First-principles data

According to HSE06@PBE, rhombohedral lanthanum aluminate has a calculated minimum direct band gap of 5.789 eV. Experimentally, it has a band gap of 5.6 eV (perovskite). At the GW (G0W0 from PBEsol) level, rocksalt magnesium selenide (Fm-3m) shows a calculated minimum direct band gap of 3.856 eV. In experiments on MgSe (zincblende, F-43m), the band gap is 4.0 eV. According to HSE06@PBE, InAlP2 (P-4m2) has a calculated minimum direct band gap of 2.527 eV. In the lab, Al0.5In0.5P (alloy, F-43m) shows a smallest direct gap of 2.69 eV (film, 5 K). At the HSEsol level, NaLi2Sb (Fm-3m) shows a calculated minimum direct band gap of 2.500 eV. According to GW (G0W0 from PBE), zincblende beryllium selenide (uniaxial strain ∥ [111]: +1.5%, transverse dimensions constant) has a calculated minimum direct band gap of 5.619 eV. In experiments on unstrained BeSe (zincblende, F-43m), the smallest direct gap is 5.5 eV (direct gap at zone centre). At the HSE06@PBE level, half-Heusler yttrium platinum antimonide (at 1.5 GPa) shows a calculated minimum direct band gap of 1.057 eV. Experimentally, YPtSb (F-43m) at ambient pressure has a band gap of 0.16 eV (high-temperature resistivity). According to LDA, zincblende SiGe (at 1 GPa) has a calculated minimum direct band gap of 2.263 eV. At the HSE06@PBE level, La<sub>2</sub>Te<sub>2</sub>S (P-3m1) shows a calculated minimum direct band gap of 2.378 eV. According to HSE06@PBE, gold(I) sulfide (Pn-3m) has a calculated minimum direct band gap of 2.686 eV. At the TPSS level, rhombohedral BaTiO3 (R3m) (+1.5% biaxial strain in the (0001) plane, other dimensions held) shows a calculated minimum direct band gap of 3.089 eV. In the lab, unstrained BaTiO3 (tetragonal, P4mm) shows a smallest direct gap of 3.13 eV (single crystal, 298 K, from k^2 extrapolation, optical absorption edge). According to GW (G0W0 from PBEsol), rutile ZnF2 (P42/mnm) (at 16 GPa) has a calculated minimum direct band gap of 7.411 eV. Experiment gives ZnF2 (P42/mnm) at ambient pressure a band gap of 7.0 eV. At the HSE06@PBE level, stishovite (SiO2) (P42/mnm) (+2% uniaxial strain along [110]) shows a calculated minimum direct band gap of 7.337 eV. Measurements on unstrained SiO2 (P42/mnm) find an optical gap of 8.75 eV (single crystal, 290 K, optical absorption threshold).